First-principles data

At the HISS level, Cu3N (Pm-3m) (+2.4% biaxial strain in the (110) plane) shows a computed smallest direct gap of 1.917 eV, an energy relative to the unstrained structure of 8.258 meV atom⁻¹ and an average in-plane stress (σ_xx + σ_yy)/2 (tensile > 0) of 3.901 GPa. Measurements on Cu3N (cubic anti-ReO3, Pm-3m) find a smallest direct gap of 1.68 eV (film, 300 K, FTIR transmission and reflection).
At the MACE-MPA-0 (machine-learned potential) level, CdLaYAl (F-43m) shows a heat of formation of -0.36 eV per atom.
At the LDA level, GaBrI2 (Cm) shows a lowest Γ-point phonon frequency excluding acoustic modes (imaginary reported as negative) of 33.57 cm⁻¹.
At the r2SCAN+SOC level, HfSSe (C2/m) (keeping the PtSSe lattice) shows a DOS within ~0.2 eV of E_F of 0.025 states/eV per atom.
According to GGA-PBEsol, CrNbWN3 (P3m1) (remark: not the ground state; doubtful) has a second-order elastic constant C33 of 789.0 GPa, a second-order elastic constant C44 of 140.1 GPa, a Voigt-Reuss-Hill Poisson ratio ν_VRH of 0.268, a v_L (polycrystal) of 7.620 km s⁻¹, a S-wave velocity of the polycrystalline material of 4.288 km s⁻¹ and a Debye temperature derived from elastic moduli of 668.2 K.
At the optB88-vdW level, SrPt3Si2 (P6/mmm) shows an average volume per atom of 18.2 Å3/atom.
At the TM level, Ta10MoW (C2/m) (+1.5% biaxial (001) strain at constant perpendicular cell length) shows a DOS within ~0.4 eV of E_F of 1.169 states/eV per atom.
At the r²SCAN level, scheelite-type calcium molybdate (-1.5% strain applied along the [110] axis) shows an average volume per atom of 12.9 Å3/atom. As measured, unstrained CaMoO4 (I41/a) has a volume of 12.99 Å³/atom (298 K, diffraction).
At the SCAN level, La2Cu2I (P-6m2) shows an average volume per atom of 27.3 Å3/atom.
At the GGA-PBEsol level, KNaZn3O4 (Cm) shows a Debye temperature derived from elastic moduli of 363.9 K.
At the GFN1-xTB (tight binding) level, B4As3P (P-43m) shows an average volume per atom of 12.8 Å3/atom.
According to rVV10, NbSnS2Se2 (P-6m2) (1 GPa) has an average volume per atom of 22.3 Å3/atom.
At the r2SCAN-L level, Sc3NiGa3Si2 (P-62m) shows a heat of formation of -0.66 eV per atom.
At the HISS+SOC level, ScMo5 (P4/mmm) shows an average volume per atom of 16.2 Å3/atom.
According to HSE, AsCu3 (Pm-3m) (3 GPa) has a computed band gap E_g of 0.00 eV.
According to r2SCAN+rVV10, Zn3Al2O6 (R3m) has an average volume per atom of 10.4 Å3/atom.